[PBE0@PBE] TlI, sheet: calculated bandgap energy = 4.15 eV
[HSE06@PBE] AgCs₃O (P6₃/mmc), (10-10) biaxial strain, ε = -2%: calculated bandgap energy = 2.50 eV
[GW (G0W0@PBE)] alpha-quartz SiO2 (P3221): calculated bandgap energy = 8.86 eV; vs observed: band gap 9.0 eV (quartz, approximate)
[GGA-PBEsol] TiSnSr₂O₆ (P4mm), keeping the Ba₂SnTiO₆ lattice: calculated bandgap energy = 2.28 eV
[HSE06@PBE] NbAlO₄ (P2₁/c): calculated bandgap energy = 3.60 eV
[WC] Bi₂Te₃ (R-3m), (0001) biaxial strain, ε = -1.5%: calculated bandgap energy = 0.27 eV; vs observed: unstrained Bi2Te3 (rhombohedral tetradymite, R-3m): band gap 0.13 eV (earlier experiments)
[GGA-PBEsol] ordered TiSi₀.₅Ge₀.₅ (P2/m), ε = -3.6% along [100], all other strain components zero: calculated bandgap energy = 0.00 eV
[DFT-LDA] Pb2SnZrO6 (P4/mmm): calculated bandgap energy = 2.29 eV